Computed values

Q: What does r²SCAN+rVV10 give for GdO(OH) (Pca21)?
A: The volume is 11.1 Å³/atom.

Q: What does r2SCAN give for orthorhombic MnCrCl<sub>4</sub> (Fdd2)?
A: The formation energy is -1.49 eV/atom.

Q: What does r2SCAN give for Bi1 Cs2 F6 K1 (No. 225)?
A: The formation energy is -2.85 eV/atom.

Q: What does HSEsol give for AgZn2AlTe4 (I-4)?
A: The magnetic moment is 0.00 μB/atom.

Task: estimate the r²SCAN+rVV10 result for tetragonal P<sub>3</sub>BrCl<sub>14</sub> (I4/m).
Answer: density 2.45 g/cm³, energy above competing phases -8 meV/atom and cohesive energy 2.49 eV/atom

Task: estimate the r2SCAN result for hexagonal Mn<sub>2</sub>Ni<sub>2</sub>GeAs (P-6m2).
Answer: formation energy -0.27 eV/atom

Q: What does r2SCAN give for orthorhombic LaMnFeS<sub>4</sub> (I222)?
A: The largest atomic moment is 3.79 μB, the magnetisation is 0.00 T and the lead of parallel spins over the best other order is -396.9 meV per magnetic atom.

Task: estimate the r²SCAN+rVV10 result for TiTaTe4 (P63/mmc).
Answer: volume 27.2 Å³/atom

Q: What does HSE06 give for elpasolite Cs<sub>2</sub>LiLaBr<sub>6</sub> (Fm-3m)?
A: The volume is 36.9 Å³/atom.

Experiment gives BaTeO3 (P21/m) a volume of 18.76 Å³/atom (diffraction).
Task: estimate the PBE result for BaTeO3 (P21/m).
Answer: volume 19.4 Å³/atom

Q: What does HSE06 give for trigonal AlAcTeO<sub>6</sub> (P312)?
A: The formation energy is -2.46 eV/atom.

Task: estimate the r2SCAN result for triclinic Ni<sub>2</sub>(BO<sub>3</sub>)(CO<sub>3</sub>) (P-1).
Answer: density 4.57 g/cm³, energy above competing phases 28 meV/atom, cohesive energy 5.59 eV/atom and states at Fermi level 0.08 per eV per atom

Task: estimate the r²SCAN+U+rVV10 result for monoclinic Be<sub>2</sub>CoBO<sub>3</sub>F<sub>3</sub> (Cm).
Answer: volume 8.7 Å³/atom

Task: estimate the r2SCAN result for hexagonal ScBC (P-6m2).
Answer: calculated band gap 0.00 eV

Q: What does r2SCAN give for NiMnVO4 (Imma)?
A: The volume is 10.6 Å³/atom.

Q: What does r2SCAN give for tetragonal EuRh<sub>4</sub>As<sub>3</sub> (P4/mmm)?
A: The formation energy is -0.77 eV/atom.